Simulation summary

compound & space group & system & method & remark & result & measured \\
\hline
chalcopyrite MgSiAs2 & - & (110) plane strained biaxially by -2% & r²SCAN & - & average volume per atom 22.8 Å^3/atom & - \\
4H hexagonal Ag & - & (0001) plane strained biaxially by -1% & GGA-PBEsol & - & average volume per atom 16.5 Å^3/atom & unstrained Ag (P63/mmc): volume 18.04 Å³/atom (diffraction) \\
VRh7 & Fm-3m, No. 225 & - & PET-MAD-S 1.6 (machine-learned potential) & - & modulus of rigidity (Hill average) 154.8 GPa; aggregate Young's modulus Y (VRH) 387.2 GPa; elastic stiffness coefficient c11 409.6 GPa; elastic stiffness coefficient c12 183.2 GPa; elastic stiffness coefficient c44 191.0 GPa; polycrystalline Poisson's ratio ν (Hill average) 0.251 & - \\
BaGeS2 & Pm, No. 6 & - & GGA-PBEsol & - & lowest Γ-point phonon frequency excluding acoustic modes (imaginary reported as negative) 85.78 1/cm & - \\
Rb2FeRuO6 & R3m, No. 160 & - & r²SCAN & - & average volume per atom 14.6 Å^3/atom & - \\
VRuNi2 & P4/mmm, No. 123 & - & HSE & - & lowest Γ-point phonon frequency excluding acoustic modes (imaginary reported as negative) 137.7 1/cm & - \\
K5BrI4 & I4/mmm & - & GGA-PBEsol & - & static relative permittivity 5.9 & - \\
Al4CN2O & I-42m, No. 121 & under 3 GPa pressure & GGA-PBEsol & - & calculated bandgap 1.85 eV & - \\
Hg3SSe2 & Cmc21 & - & SOGGA11 & doubtful: the gap is so narrow that the bands may be crossed or inverted & calculated bandgap 0.14 eV & - \\
CsK3SSe & R3m & - & r²SCAN & - & calculated bandgap 2.39 eV & - \\
PtNi4Al5 & P4/mmm, No. 123 & - & GGA-PBEsol & - & compression modulus 178 GPa & - \\
YAg5Sb & P4/mmm, No. 123 & - & HSE & doubtful: it relaxed to a cell whose proportions differ from the given one's by over 8% & formation energy 0.01 eV atom⁻¹ & - \\